Calculated properties

With PET-OMAD-S (machine-learned potential), we obtain for Ag1 Au1 Cd6 [No. 166] (remark: without LO-TO splitting) a top zone-centre optical mode of 136 cm^-1. Calculations on F4 K2 Pt1 [No. 139] with SCAN (remark: doubtful: it includes the strain energy of another functional's geometry) yield an enthalpy of formation of -2.10 eV atom⁻¹. Calculations on Hf1 O3 Pb1 [No. 99] with WC yield a calculated bandgap energy of 2.12 eV. Experiment gives Hf1 O3 Pb1 (perovskite, Pbam) a band gap of 3.4 eV (optical measurement). With DFT (PBE), we obtain for Ag3Zn2 [R-3m] an atomic volume of 16.8 Å³ per atom. With DFT (r2SCAN), we obtain for CsKH6SnO6 [R3] (+3% biaxial strain in the (0001) plane) an electron effective mass m* of 0.43 m_e. Calculations on Al1 In1 N4 Sc2 [No. 10] (-1% (001) biaxial strain) with DFT (LDA) (remark: without LO-TO splitting) yield a top zone-centre optical mode of 708 cm^-1. With DFT (PBEsol), we obtain for Ge7 Si5 [No. 8] (sheared by +1.5% between the [001] and [010] axes) an energy difference ΔE with respect to the unstrained lattice of 0.759 meV per atom and a shearing stress (τ) of 0.748 GPa. Calculations on Ga1 In1 Lu2 O6 [No. 164] with SevenNet-l3i5 (machine-learned potential) yield an atomic volume of 13.7 Å³ per atom. With DFT (PBEsol), we obtain for α-quartz SiO2 [No. 154] an atomic volume of 12.9 Å³ per atom. In the lab, it shows a volume of 12.62 Å³/atom (diffraction). Calculations on Cu2 Ga1 In1 O4 [No. 164] with DFT (PBE) yield a unit-cell edge length a of 3.178 Å, a lattice parameter c of 11.65 Å, a crystallographic density Dx of 6.120 g/cc and a mean NN distance of 1.923 Å. Calculations on Co2 Ni1 Pt1 Si8 [No. 160] with SCAN yield an electronic DOS in a window of about ±0.4 eV centered on the Fermi energy of 0.211 states/eV per atom. With HSEsol, we obtain for a two-dimensional crystal of Mo1 S4 W1 (in-plane εxx = εyy = +2.25%) a calculated bandgap energy of 1.95 eV. With LAK, we obtain for Hf1 O6 Ru1 Sr2 [No. 87] (remark: doubtful: it includes the strain energy of another functional's geometry) an enthalpy of formation of -2.95 eV atom⁻¹. Calculations on Al1 Ga1 N2 [No. 6] with DFT (PBEsol) yield a d_min(Ga–first shell) of 2.076 Å and a first-shell Ga bond distance (max.) of 2.106 Å. Calculations on Cd3 Mg5 S8 [No. 81] (uniaxial strain ∥ [100]: +1%, transverse dimensions constant) with HSE06@PBE yield a calculated smallest valence-to-conduction band gap at the same k-point of 3.428 eV. With mBJ, we obtain for Bi1 Fe1 O6 Pb1 Ti1 [No. 44] a net magnetic moment μ of 0.50 Bohr magnetons per atom. Calculations on Cd6 Se1 Te5 [No. 8] with Stillinger-Weber (force field) yield an atomic volume of 32.9 Å³ per atom. With DFT (PBEsol), we obtain for As1 Li3 [No. 194] an atomic volume of 15.7 Å³ per atom. Measurements on it find a volume of 16.27 Å³/atom (diffraction). Calculations on Li2O [Pn-3m] with DFT (PBEsol) (remark: without LO-TO splitting) yield a top zone-centre optical mode of 746 cm^-1. In experiments on Li2O (antifluorite, Fm-3m), the highest zone-centre phonon is 520 cm⁻¹ (powder, Raman spectroscopy). Calculations on GaAlSb2 [Pm] (+1.6% uniaxial strain along [010]) with HSE06@PBE yield a calculated bandgap energy of 0.95 eV. Calculations on 2H-WS2 [No. 194] with rev-vdW-DF2 yield an atomic volume of 18.0 Å³ per atom. As measured, it has a volume of 17.68 Å³/atom (diffraction). With rVV10, we obtain for B1 N1 [No. 187] (at a pressure of 2 GPa) a ΔV/V0 of -4.555 %. With DFT (PBEsol), we obtain for HfTiO4 [P21] (+1% uniaxial strain along [001]) an atomic volume of 10.5 Å³ per atom. Calculations on ZrTiH4 [C2/m] (-3% biaxial strain in the (001) plane) with MACE-MPA-0 (machine-learned potential) yield an atomic volume of 8.1 Å³ per atom. With DFT (LDA), we obtain for GaAl7P8 [Pm] (-1% uniaxial strain along [010]) a hole conductivity effective mass (directional harmonic mean) of 0.406 m_e. Calculations on BaSrRu2O6 [Amm2] with DFT (PBE) yield an enthalpy of formation of -1.70 eV atom⁻¹. With DFT (PBE), we obtain for Ni4 Pd1 [No. 166] (in the ferromagnetic phase) a net magnetic moment μ of 0.56 Bohr magnetons per atom. With optB88-vdW, we obtain for Br3 Cl1 K2 Pd1 [No. 38] an enthalpy of formation of -1.51 eV atom⁻¹. Calculations on Al2 Ga3 In1 N6 [No. 8] (-1.5% (010) biaxial strain) with DFT (PBEsol) yield an energy difference ΔE with respect to the unstrained lattice of 6.065 meV per atom and a mean biaxial stress (tension positive) of -5.429 GPa. With PET-MAD-S 1.6 (machine-learned potential), we obtain for Ag2 Cl3 Cs1 [No. 63] an atomic volume of 31.0 Å³ per atom. Calculations on Co1 Mn1 Ni1 Pt1 [No. 25] (+0.5% (100) biaxial strain) with DFT (LDA) yield a net magnetic moment μ of 1.42 Bohr magnetons per atom. With DFT (LDA), we obtain for D022 TiAl3 (under uniaxial strain of -1.6% in the [110] direction) an atomic volume of 15.0 Å³ per atom.